PBE gives K2NiF4-type MnSr$_2$O$_4$ (strained +3.38% in shear between [100] and [001]) (remark: doubtful) a m$_e$* of 0.38 m0.

LDA predicts that SnCuO$_3$ in No. 155 has a magnetic moment of 0.20 μ_B/atom.

GFN1-xTB (tight binding) predicts that SnGe$_5$ in No. 156 (at 1.5 GPa) has an atomic volume of 25.0 Å3/atom.

r2SCAN gives TaZrYLu in No. 25 a ΔE$_f$ of 0.24 eV/atom.

r2SCAN gives HfTa2ZrSi4 in Pmm2 an a-axis length of 3.041 Å, a unit-cell parameter b of 8.506 Å, a c-axis length of 5.220 Å, a calculated density of 9.148 g/cm^3, an average nearest-neighbor distance of 2.719 Å and a minimum first-shell coordination distance d$_{min}$ of Si of 2.683 Å.

vdW-DF gives TiNbO4 in I-4m2 (-1.2% biaxial strain in the (001) plane) a density of states N(E) averaged over approximately E$_F$ ± 0.2 eV of 0.602 states/eV per atom, a spin polarisation of the electronic states near the Fermi level of 76.70 %, a maximum local spin moment of 0.472 μ_B, an E$_{strained}$ − E$_{unstrained}$ of 2.661 meV/atom and an average in-plane stress (tensile positive) of -2.542 GPa.

PBE predicts that Co$_5$Ru in No. 10 (-0.5% [010] uniaxial strain) has an a-axis length of 4.405 Å, a unit-cell parameter b of 2.516 Å, a c-axis length of 6.197 Å, a calculated density of 9.566 g/cm^3, an average nearest-neighbor distance of 2.484 Å and a minimum first-shell coordination distance d$_{min}$ of Co of 2.463 Å.

PET-OMat-S (machine-learned potential) predicts that SbAsV2O8 in P1 has a G$_{VRH}$ of 32.74 GPa, a modulus of elasticity (Hill average) of 81.27 GPa, a Voigt-Reuss-Hill Poisson ratio ν$_{VRH}$ of 0.241, a polycrystalline longitudinal sound velocity of 4.515 km/s, a speed of sound (shear waves, polycrystal) of 2.636 km/s and a Debye temperature from elastic wave velocities of 374.8 K.

PBE gives 3C-SiC in F-43m (at 12 GPa) (remark: doubtful: it includes the strain energy of another functional's geometry) a ΔH with respect to P63mc (form 1) of 0.880 meV/atom.

LDA predicts that Zr$_3$N in No. 182 has a density of states N(E) averaged over approximately E$_F$ ± 0.2 eV of 0.733 states/eV per atom.

PBE gives ordered In$_{0.875}$Ga$_{0.125}$As$_{0.125}$Sb$_{0.875}$ in No. 160 (+2.4% axial strain along [0001] at fixed cross-section) an E$_{strained}$ − E$_{unstrained}$ of 4.491 meV/atom and a uniaxial stress σ (positive in tension) of 1.704 GPa.

PBE predicts that ScLaO$_3$ in No. 156 has a hole effective mass (harmonic mean over directions) of 1.979 m0.

r2SCAN gives ordered In$_{0.5}$Al$_{0.5}$N in No. 156 (+1.5% [0001] uniaxial strain) an E$_{strained}$ − E$_{unstrained}$ of 2.700 meV/atom and a uniaxial stress σ (positive in tension) of 4.564 GPa.

HSE06@PBE gives ordered In$_{0.8}$Ga$_{0.2}$P in No. 44 (-3.6% [001] uniaxial strain) a calculated direct gap E$_g$,dir of 1.349 eV. Measurements on unstrained In0.8Ga0.2P (alloy, F-43m) find a band gap of 1.54 eV (single crystal, 300 K, direct, absorption).

PBEsol predicts that rhombohedral TaBiBa$_2$O$_6$ (under biaxial strain of +1.6% in the (10$\bar{1}$0) plane) (remark: doubtful: the cells may differ in a second way, such as a distortion that only some of them made, so their differences needn't come from the stated change) has an atomic volume of 15.8 Å3/atom.

PET-OMat-S (machine-learned potential) predicts that K2Ag2SeTe in P4mm (-1% biaxial strain in the (001) plane) has a lowest zone-center optical phonon frequency (negative if imaginary) of 26.96 cm⁻¹.

rSCAN gives B2 TlBr a calculated direct gap E$_g$,dir of 2.291 eV. Measurements on TlBr (Pm-3m) find a smallest direct gap of 3.05 eV (optical).

PBE predicts that ordered ZnSe$_{0.5}$Te$_{0.5}$ in No. 115 has an atomic volume of 26.5 Å3/atom.

PBE predicts that ordered Mg$_{0.25}$Zn$_{0.75}$O in No. 25 (under biaxial strain of +0.75% in the (001) plane) (remark: doubtful) has a hole effective mass (harmonic mean over directions) of 0.598 m0.

PBEsol predicts that Si5C3Ge2 in Cm (+3.6% uniaxial strain along [001]) (remark: doubtful) has an E$_{strained}$ − E$_{unstrained}$ of 8.331 meV/atom.

rSCAN predicts that a 2D form of WSSe (biaxially strained in plane by +1.5%) (remark: doubtful) has an IP of 5.25 eV.

PBE predicts that Nb$_2$CN in No. 12 (biaxially strained by -4.5% in the (001) plane, cell otherwise fixed) has an average nearest-neighbor distance of 2.118 Å, a minimum first-shell coordination distance d$_{min}$ of N of 2.118 Å and a first-shell N bond distance (max.) of 2.267 Å.

WC gives Co2PtAl in Pmmm a density of states N(E) averaged over approximately E$_F$ ± 0.2 eV of 1.154 states/eV per atom, a mean magnitude of the group velocity on the Fermi surface of 2.361 10⁵ m/s, a spin polarisation of the electronic states near the Fermi level of -61.17 % and a maximum local spin moment of 1.114 μ_B.

MACE-MPA-0 (machine-learned potential) predicts that Co3NiCu4 in C2 (+1% biaxial strain in the (100) plane) has an E$_{strained}$ − E$_{unstrained}$ of 2.373 meV/atom and an average in-plane stress (tensile positive) of 3.241 GPa.